Calculated properties

When Zr6PdSe2 [P-62m, no. 189] is calculated with vdW-DF3-opt2, the average volume per atom is 19.9 Å³/atom.
We ran SevenNet-l3i5 (machine-learned potential) on MnAu2Ag6 [P-1, no. 2] (+1% strain applied along the [100] axis) and found that its average volume per atom is 17.8 Å³/atom.
We ran PBEsol on Nb2VPt [P42/mmc, no. 131] (moments aligned ferromagnetically) and found that its average volume per atom is 15.9 Å³/atom.
We ran PBEsol on SrMg2La [Fm-3m, no. 225] and found that its average volume per atom is 32.4 Å³/atom.
We ran r²SCAN on Ru2Ni3Al3Si2 [Amm2, no. 38] and found that its average volume per atom is 12.0 Å³/atom.
When AgH4WNO4 [I-4, no. 82] is calculated with r²SCAN+D3(BJ), the average volume per atom is 12.6 Å³/atom.
We ran PBEsol on V4Pd5Pt3 [C2] (+1.5% biaxial strain in the (001) plane) and found that its average volume per atom is 14.2 Å³/atom.
We ran PBEsol on MgWMn2B4 [Pmmm] and found that its average volume per atom is 9.5 Å³/atom.
When N [Immm, no. 71] is calculated with r²SCAN+D3(BJ) (remark: doubtful: two programs disagree under rev-vdW-DF2), the average volume per atom is 19.5 Å³/atom.
When Ag2ZnSnS4 [I-42m, no. 121] is calculated with PBEsol, the average volume per atom is 22.3 Å³/atom.
When YAl3N4 [R3m, no. 160] is calculated with PBEsol, the average volume per atom is 12.1 Å³/atom.
We ran MACE-MPA-0 (machine-learned potential) on Sn [Pm-3m] and found that its average volume per atom is 29.2 Å³/atom. Experiment gives Sn (I41/amd) a volume of 27.06 Å³/atom (298 K, diffraction).
We ran rVV10 on C6H6N2OS2 [P21, no. 4] and found that its average volume per atom is 11.2 Å³/atom. In experiments on it, the volume is 11.79 Å³/atom (203 K, diffraction).
We ran rVV10 on Ti4MoWSe2Te10 [Cm, no. 8] (-1% strain applied along the [010] axis) and found that its average volume per atom is 26.7 Å³/atom.
When In3GaBAs5 [R3m, no. 160] is calculated with PBEsol, the average volume per atom is 24.2 Å³/atom.
When GdMnSi [P4/nmm, no. 129] (biaxially strained by -1% in the (100) plane) is calculated with PBEsol, the average volume per atom is 17.7 Å³/atom.
When Sr2LaWO6 [C2/m, no. 12] (biaxially strained by +1% in the (001) plane) is calculated with CHGNet 0.3.0 (machine-learned potential), the average volume per atom is 15.6 Å³/atom.
We ran HSE06 on In2Ga2BAs5 [Cm, no. 8] (-2% strain applied along the [100] axis) and found that its average volume per atom is 22.4 Å³/atom.
We ran r²SCAN on Ga5AlB2N8 [P3m1] (at 12 GPa) and found that its average volume per atom is 9.5 Å³/atom.
We ran MACE-MPA-0 (machine-learned potential) on PuCo2Si2 [Fmmm, no. 69] and found that its average volume per atom is 15.1 Å³/atom.
We ran r²SCAN on ZrRuSi [P-62m, no. 189] (+1.5% strain applied along the [11-20] axis) and found that its average volume per atom is 16.0 Å³/atom. As measured, unstrained ZrRuSi (P-62m) has a volume of 15.78 Å³/atom (diffraction).
We ran SevenNet-l3i5+D3(BJ) (machine-learned potential) on cubic Na3SbS4 and found that its average volume per atom is 21.5 Å³/atom. When Na3SbS4 (P-421c) is measured, the volume is 23.39 Å³/atom (diffraction).
We ran PBEsol on ZrScTi2Ni8Al4 [I4/mmm, no. 139] and found that its average volume per atom is 13.0 Å³/atom.
When Ga2AlB2As5 [P1, no. 1] is calculated with PBEsol, the average volume per atom is 18.8 Å³/atom.